Calculated properties

We ran PET-MAD-S 1.6 (machine-learned potential) on zirconium platinum germanide (ZrPtGe) (space group No. 216) and found that its bulk modulus is 143 GPa.
We ran PBE on indium aluminum nitride (In5Al3N8) (space group No. 156) ((0001)-plane biaxial strain: -1.6%) and found that its volume is 13.6 Å³ per atom.
When cubic perovskite lithium metatantalate is calculated with r2SCAN, the volume is 12.1 Å³ per atom. Measurements on LiTaO3 (R3c) find a volume of 10.57 Å³/atom (293 K, diffraction).
We ran r2SCAN on Sr2HfSnO6 (space group I4/m) (remark: doubtful) and found that its hole mass (harmonic mean over directions) is 1.950 m_e.
When Hf4C3N (space group No. 65) (uniaxial strain ε = -1.5% along [100]) is calculated with PBEsol, the density of states within about 0.2 eV of the Fermi level is 0.168 states/eV per atom, the energy relative to the unstrained cell is 4.117 meV/atom and the uniaxial stress, positive in tension is -7.343 GPa.
When Ti2CN (space group No. 47) (atomic ordering with Pmmm symmetry) is calculated with MACE-MPA-0 (machine-learned potential), the volume is 9.9 Å³ per atom.
When indium gallium aluminum antimonide (InGa2Al2Sb5) (space group No. 44) ((100)-plane biaxial strain: +2%) is calculated with PBEsol, the energy relative to the unstrained cell is 7.479 meV/atom and the mean in-plane stress, positive in tension is 1.977 GPa.
We ran optB88-vdW on intermetallic ScVMo2 (space group No. 10) (remark: doubtful: it includes the strain energy of another functional's geometry) and found that its formation energy is 0.10 eV per atom.